{"compound": "Al1 Mo2 W1", "space_group": "Fm-3m, no. 225", "method": "EAM (force field)", "atomic volume [Å^3/atom]": 16.4}
{"compound": "scheelite-type yttrium orthovanadate", "space_group": "I41/a, no. 88", "measured": "YVO4 (I41/amd): volume 13.28 Å³/atom (diffraction)", "method": "LDA", "atomic volume [Å^3/atom]": 11.2}
{"compound": "Ag1 Cl6 Cs2 Rh1", "space_group": "P-3m1, no. 164", "method": "r²SCAN+D3(BJ)+SOC", "atomic volume [Å^3/atom]": 28.1}
{"compound": "rock salt strontium oxide", "space_group": "Fm-3m, no. 225", "system": "+0.8% (001) biaxial strain", "measured": "unstrained SrO (Fm-3m): volume 17.18 Å³/atom (diffraction)", "method": "r²SCAN", "atomic volume [Å^3/atom]": 17.4}
{"compound": "L12 VIr3", "system": "pressurized to 9 GPa", "measured": "VIr3 (Pm-3m) at ambient pressure: volume 13.83 Å³/atom (diffraction)", "method": "HSE06", "atomic volume [Å^3/atom]": 13.3}
{"compound": "Ag1 Ti1", "space_group": "Pmma, no. 51", "measured": "Ag1 Ti1 (P4/mmm): volume 17.17 Å³/atom (diffraction)", "method": "EAM (force field)", "atomic volume [Å^3/atom]": 17.7}
{"compound": "Br3 Ca1", "space_group": "P-1, no. 2", "method": "PBEsol", "atomic volume [Å^3/atom]": 32.1}
{"compound": "Ag2HgSiSe3Te", "space_group": "Cm", "system": "-0.75% biaxial strain in the (001) plane", "method": "PBEsol", "atomic volume [Å^3/atom]": 26.2}
{"compound": "Cu5 Pt1", "space_group": "P2/m, no. 10", "method": "SevenNet-l3i5 (machine-learned potential)", "atomic volume [Å^3/atom]": 12.5}
{"compound": "ZrCuAuZn", "space_group": "F-43m", "method": "AM05", "atomic volume [Å^3/atom]": 16.0}
{"compound": "Al2B3N5", "space_group": "R3m", "system": "-2.25% biaxial strain in the (0001) plane", "method": "r²SCAN", "atomic volume [Å^3/atom]": 7.4}
{"compound": "Ta2Se", "space_group": "P4/nmm", "measured": "volume 18.67 Å³/atom (diffraction)", "method": "optB88-vdW", "atomic volume [Å^3/atom]": 19.4}
{"compound": "Ba2 Pd1 Rh1", "space_group": "R3m, no. 160", "method": "r²SCAN+rVV10", "atomic volume [Å^3/atom]": 36.8}
{"compound": "Al3 Ni1 Ta2", "space_group": "P63/mmc, no. 194", "method": "EAM (force field)", "remark": "doubtful: it relaxed to a cell whose proportions differ from the given one's by over 8%", "atomic volume [Å^3/atom]": 16.0}
{"compound": "Al1 As1 In1 Sb1", "space_group": "Pmm2, no. 25", "system": "+2.4% uniaxial deformation along [010]", "method": "BEEF-vdW", "atomic volume [Å^3/atom]": 30.4}
{"compound": "N3 Ta1 W2", "space_group": "Cm, no. 8", "method": "r²SCAN", "atomic volume [Å^3/atom]": 10.4}